Simulation summary

triclinic BaSrAl4O8 in P1, no. 1 by r2SCAN meta-GGA => orientationally averaged electronic relative permittivity εr,∞ 2.806, static refractive index n(0) averaged over directions 1.675
hexagonal Mo3Co2Ni in P-6m2, no. 187 by r2SCAN meta-GGA => crystallographic density Dx 9.788 g/cc, nearest-neighbor distance averaged over all atoms 2.628 Å, unit-cell parameter a 2.668 Å, lattice constant c 12.78 Å, mean distance d_avg of the 12 nearest atoms from the Co site 2.648 Å
orthorhombic gallium in Cmcm, no. 63, P = 9 GPa by HSE06 hybrid DFT (remark: without LO-TO splitting) => maximum zone-center phonon frequency (no LO-TO splitting) 234 cm^-1 [experiment: Ga (Cmce) at ambient pressure: highest zone-centre phonon 246 cm⁻¹ (Raman scattering)]
KAgZnSeS in P-1 by WC => formation energy from the elements -0.73 eV per atom
MoPt2-type VPt2 by HSE06 hybrid DFT => DOS within ~0.2 eV of EF 0.488 states/eV per atom, ⟨vF⟩ 6.576 10⁵ m/s
rhombohedral HfPtS2 in R-3m, no. 166 by DFT (PBEsol) => V/N 19.0 Å³ per atom
RbLi2As in R3m by r2SCAN meta-GGA (remark: doubtful) => direction-averaged hole mass mh (harmonic mean) 0.541 mₑ
monoclinic Sn4STe3 in C2/m, no. 12 by HSE06 hybrid DFT => V/N 30.0 Å³ per atom
Cu3Ag in I4/mmm by r2SCAN meta-GGA (remark: doubtful) => c-axis Drude plasma frequency 9.197 eV
trigonal CsKSbF6 in P3m1, no. 156 by SevenNet-0 (machine-learned potential) => lowest zone-centre optic mode frequency (negative when imaginary) -26.56 cm^-1
monoclinic Al3NPSb in Cm, no. 8 by PET-OMAD-S (machine-learned potential) => V/N 18.3 Å³ per atom
orthorhombic Au3Sn in Pmmn, no. 59 by DFT (PBEsol) => V/N 18.5 Å³ per atom
rhombohedral In3AlP3Sb in R3m, no. 160, shear strain of +1.12% between the [0001] and [11-20] directions by HSE06 hybrid DFT => computed lowest direct bandgap 0.158 eV
half-Heusler ScPtSn by WC => DOS within ~0.2 eV of EF 0.902 states/eV per atom, ⟨vF⟩ 3.506 10⁵ m/s
BeZn3Se2STe in Cm by mTASK => direction-averaged hole mass mh (harmonic mean) 0.422 mₑ
ZrPd3 in I4/mmm, on the lattice of TaPd3 by HSE06 hybrid DFT => DOS within ~0.2 eV of EF 0.255 states/eV per atom, ⟨vF⟩ 6.991 10⁵ m/s
cubic InNiBi in F-43m, no. 216 by HSE06 hybrid DFT => DOS within ~0.2 eV of EF 0.323 states/eV per atom, ⟨vF⟩ 9.913 10⁵ m/s
orthorhombic HfTiCN in Pmn21, no. 31 by HSE06 hybrid DFT => DOS within ~0.2 eV of EF 0.198 states/eV per atom
trigonal Hf2ZrSeTe5 in P3m1, no. 156, P = 2 GPa by SCAN+rVV10 => DOS within ~0.2 eV of EF 0.233 states/eV per atom
TiO2 in Fd-3m by HSE06 hybrid DFT => V/N 12.1 Å³ per atom [experiment: TiO2 (P42/mnm): volume 10.41 Å³/atom (diffraction)]
cubic BaSrLuBiO6 in F-43m, no. 216 by DFT (PBEsol) (remark: doubtful: the cell and its end members may not have kept one structure) => mixing energy relative to Ba2LuBiO6 and Sr2LuBiO6 in the Fm-3m structure 1.949 meV/atom
tetragonal ScGeS in P4/nmm, no. 129 by PET-MAD-S 1.6 (machine-learned potential) => V/N 18.0 Å³ per atom
tetragonal Au2AgGa in I4/mmm, no. 139 by r2SCAN-L => computed band gap Eg 0.00 eV
orthorhombic Mg3Y6Cu2Ni in Cmmm, no. 65 by r2SCAN meta-GGA => mean nearest-neighbour (NN) distance of nickel for a coordination number of 8 2.938 Å
orthorhombic TaMo2Mn in Immm, no. 71 by HSE06 hybrid DFT (remark: without LO-TO splitting) => maximum zone-center phonon frequency (no LO-TO splitting) 289 cm^-1
trigonal Al3PAs2 in P3m1, no. 156 by GFN1-xTB (tight binding) => lowest zone-centre optic mode frequency (negative when imaginary) 45.70 cm^-1
monoclinic Au2Te2Se in C2/m, no. 12 by HSE06 hybrid DFT => V/N 23.5 Å³ per atom
CaF2-type nickel disilicide, under biaxial strain of +1% in the (001) plane by r2SCAN+rVV10 => ρ0λ within the basal plane 13.73 10⁻¹⁶ Ω m², ρ × λ parallel to the c axis 14.60 10⁻¹⁶ Ω m², strain energy per atom 1.349 meV/atom, average in-plane normal stress (+ tensile, − compressive) 1.651 GPa
cotunnite-type calcium hydride in Pnma, no. 62 by r2SCAN meta-GGA => compression modulus 49 GPa
TiP-type zirconium monoarsenide, P = 2.5 GPa by DFT (PBEsol) => room-temperature resistivity 29.0 μΩ-cm [experiment: ZrAs (P63/mmc) at ambient pressure: resistivity 393 μΩ cm (powder, 300 K, four-lead)]
trigonal Fe2Co in P-3m1, no. 164, under biaxial strain of -1.5% in the (0001) plane by r2SCAN+rVV10 => DOS within ~0.2 eV of EF 0.313 states/eV per atom, spin polarization around the Fermi energy -20.47 %, maximum local spin moment 2.938 μ_B
tetragonal Rb2Mg2H4ClF in I4/mmm, no. 139 by DFT (PBEsol) => polycrystalline shear wave velocity 3.071 km s⁻¹, elastic Debye temperature θD 403.3 K